DFT results

Crystal, Symmetry, Method, Double refraction, RI, expt.
RaSr3Zr4O12, I4mm, "r2SCANh, of the electrons alone, at long wavelengths", 0.008, 2.027, -
BaTa2O6, Pbam, "HSE06, of the electrons alone, at long wavelengths", 0.153, 2.057, -
Cu2BeGeS4, I-4, "HSE06, of the electrons alone, at long wavelengths", 0.013, 2.547, -
MgCrVO4, Imma, "HSE06, on the structure from r2SCAN+U, of the electrons alone, at long wavelengths", 0.063, 2.014, -
BiO2, C2/c, "r2SCANh, of the electrons alone, at long wavelengths", 0.152, 2.391, -
CaTa4O11, P6_322, "r2SCANh, of the electrons alone, at long wavelengths", 0.058, 2.114, -
BiSiTe3, P-31m, "r2SCAN, of the electrons alone, at long wavelengths", 0.868, 3.633, -
LiNb2O5, C2/m, "HSE06, of the electrons alone, at long wavelengths", 0.287, 2.260, -
Cu2BeGeSe4, I-4, "r2SCAN, of the electrons alone, at long wavelengths", 0.026, 3.225, -
YSnF7, P2_1, "r2SCAN0, of the electrons alone, at long wavelengths", 0.009, 1.425, -
ThO2, Fm-3m, "HSE06, of the electrons alone, at long wavelengths", 0.000, 2.068, "refractive index 2.2 (thorianite, at 589 nm)"
Li4Sr3Ge2N6, C2/m, "r2SCANh, of the electrons alone, at long wavelengths", 0.102, 2.185, -
chalcopyrite ZnSiAs2, -, "r2SCAN, of the electrons alone, at long wavelengths", 0.029, 3.313, "refractive index 3.19 (chalcopyrite, at 10600 nm)"
ScInSe2, R-3m, "r2SCAN, of the electrons alone, at long wavelengths", 0.335, 3.283, -
CsRb2LuTe3, C2/m, "HSEsol, of the electrons alone, at long wavelengths", 0.122, 1.897, -
diamond-cubic Ge, Fd-3m, "r2SCAN, of the electrons alone, at long wavelengths", 0.000, 4.185, "refractive index 4 (diamond, 300 K)"
Al2SbP, I-42d, "HSEsol, of the electrons alone, at long wavelengths", 0.004, 2.991, -
CaY2Te4, C2/m, "HSE06, of the electrons alone, at long wavelengths", 0.255, 2.577, -
AlTaO4, C2/m, "r2SCAN0, of the electrons alone, at long wavelengths", 0.069, 1.838, -
Al3CrO6, R3, "HSE06, on the structure from r2SCAN, of the electrons alone, at long wavelengths", 0.012, 1.880, -
Mg3HgTe4, P-43m, "r2SCAN0, of the electrons alone, at long wavelengths", 0.000, 2.391, -
YVO4, I4_1/amd, "r2SCAN, of the electrons alone, at long wavelengths", 0.189, 1.991, "size of the birefringence 0.2268 (single crystal, at 589 nm, positive uniaxial), refractive index 1.98 (zircon type, at 589 nm, synthetic)"
SnV4O12, P-1, "r2SCAN, of the electrons alone, at long wavelengths", 0.270, 2.058, -
Zn4V2O9, P2_1, "r2SCAN+U, of the electrons alone, at long wavelengths", 0.048, 2.065, -
Cu2CdSiSe3S, Cm, "r2SCAN, of the electrons alone, at long wavelengths", 0.066, 2.826, -
Li2PdF6, P4_2/mnm, "r2SCAN0, of the electrons alone, at long wavelengths", 0.053, 1.595, -
Y2Te4O11, C2/c, "r2SCANh, of the electrons alone, at long wavelengths", 0.269, 2.045, -
AgFeMo2O8, P2/c, "HSE06, on the structure from r2SCAN+U, of the electrons alone, at long wavelengths", 0.211, 2.359, -
Ti3GeO8, P2/m, "HSE06, of the electrons alone, at long wavelengths", 0.249, 2.326, -
KHoW2O8, C2/c, "HSE06, of the electrons alone, at long wavelengths", 0.070, 1.953, -
Sr2V3O9, Cc, "HSE06, on the structure from r2SCAN+U, of the electrons alone, at long wavelengths", 0.043, 1.964, -
gamma-Ge3N4, -, "r2SCAN, of the electrons alone, at long wavelengths", 0.000, 2.512, refractive index 2.4 (Brillouin scattering combined with laser ultrasonics)